Computed values

KEuPdO3(100) surface (space group C2/m), 12.6 Å thick by HSE06 -> calculated band gap 1.77 eV
CdHg2STe2 (space group Imm2) by HISS+SOC -> calculated band gap 0.37 eV
Ti5Ru4Zn (space group P4/mmm), (101) surface, 9.0 Å film by HISS -> calculated band gap 0.00 eV
IrRh8(001) surface (space group I4/mmm), 7.6 Å thick by HSE06 -> calculated band gap 0.00 eV
WAlO4 (space group Cmmm), (010) surface, 13.3 Å film by HSE06 -> calculated band gap 0.00 eV
Ni3Si4(010) surface (space group C2/m), 9.0 Å thick by AM05 -> calculated band gap 0.00 eV
Zn2CdHgTeSe3 (space group Cm) by HSE06 -> calculated band gap 1.22 eV
Ag4SiSe4 (space group Cm), (010) surface, 8.8 Å film by PBEsol -> calculated band gap 0.24 eV
ZrB12(001) surface (space group Fm-3m), 7.4 Å thick by HSE06 -> calculated band gap 0.00 eV; vs expt.: bulk ZrB12 (Fm-3m): band gap = 0 eV (a metal, no gap)
Be6NiO8 (space group Fm-3m) by HSE12 -> calculated band gap 4.12 eV
Sr2CdTeO6(010) surface (space group C2/m), 5.7 Å thick by mBEEF -> calculated band gap 1.59 eV; vs expt.: bulk Sr2CdTeO6 (P21/c): band gap = 3.8 eV (powder, diffuse reflectance)
Rb2LiCrBr6 (space group P-3m1) by HSE06 -> calculated band gap 3.05 eV
Ru2Ni(001) surface (space group Cmcm), 8.4 Å thick by HSE06 -> calculated band gap 0.00 eV
Pd6CuAl2(100) surface (space group Fmmm), 6.0 Å thick by r2SCAN -> calculated band gap 0.00 eV
Y3RhGa3Sn2, (10-10)-oriented film, thickness t ≈ 12 Å (ordered-cell indices), Pb substitution at the outermost Sn sites by PBEsol -> calculated band gap 0.00 eV
ScAsTe (space group Pnma) by HSE06 -> calculated band gap 0.51 eV